Calculated properties

* ordered Zr0.5Ti0.5Ge (010) in Amm2, orthorhombic, t_film = 3.9 Å: PBE N(E) within ~0.2 eV of EF 1.235 states/eV per atom
* Cu2MnSn in Ama2, (100) surface, 8.5 Å film: PBE (remark: not the ground state) N(E) within ~0.2 eV of EF 0.706 states/eV per atom, spin polarization near EF -32.22 %, largest local magnetic moment (spin contribution) 3.769 μB
* Ru (111) in Fm-3m, cubic, t_film = 10.9 Å: r2SCAN N(E) within ~0.2 eV of EF 1.209 states/eV per atom
* ScAu2, slab model of the (001) surface, ca. 13 Å thick: PBE N(E) within ~0.2 eV of EF 0.661 states/eV per atom
* rhombohedral Sb in R-3m: r2SCAN N(E) within ~0.2 eV of EF 0.053 states/eV per atom
* LaTiAl4 in P6/mmm, (11-20) surface, 8.9 Å film: PBEsol N(E) within ~0.2 eV of EF 0.656 states/eV per atom
* SnSb2S2Te2 (10-11) in R-3m, rhombohedral, t_film = 10.6 Å: LDA N(E) within ~0.2 eV of EF 0.190 states/eV per atom
* ThCr2Si2-type LaCo2P2 in I4/mmm, tetragonal: PBEsol N(E) within ~0.2 eV of EF 0.740 states/eV per atom, spin polarization near EF 35.77 %, largest local magnetic moment (spin contribution) 0.392 μB; vs experiment: ordered moment = 0.4 μB (tetragonal, for Co)
* Ti2CN (10-10) in R-3m, rhombohedral, t_film = 5.2 Å: r2SCAN N(E) within ~0.2 eV of EF 0.577 states/eV per atom
* PtNiSi2 in Pmc21, (010) surface, 11.6 Å film: AM05 N(E) within ~0.2 eV of EF 0.481 states/eV per atom
* BeGePAs in R3m: PBEsol N(E) within ~0.2 eV of EF 0.083 states/eV per atom, arithmetic mean of the Voigt and Reuss shear moduli 51.11 GPa, E_Hill 126.7 GPa, elastic stiffness coefficient c11 151.4 GPa, elastic stiffness coefficient c12 56.93 GPa, elastic stiffness coefficient c13 36.46 GPa
* ordered Zr0.5Ti0.5FeH (010) in Amm2, orthorhombic, t_film = 9.0 Å: r2SCAN (remark: doubtful) N(E) within ~0.2 eV of EF 0.495 states/eV per atom, spin polarization near EF -10.18 %, largest local magnetic moment (spin contribution) 2.945 μB
* NiCuSe2S2 (110) in P2/m, monoclinic, t_film = 11.6 Å: LDA N(E) within ~0.2 eV of EF 0.593 states/eV per atom
* AlCu (100) in C2/m, monoclinic, t_film = 4.3 Å: PBE N(E) within ~0.2 eV of EF 0.256 states/eV per atom
* Zr3WRu2Si3 in Amm2, orthorhombic: PBEsol N(E) within ~0.2 eV of EF 0.382 states/eV per atom
* Mo in Im-3m: PBEsol N(E) within ~0.2 eV of EF 0.612 states/eV per atom, mean Fermi speed 8.083 10⁵ m/s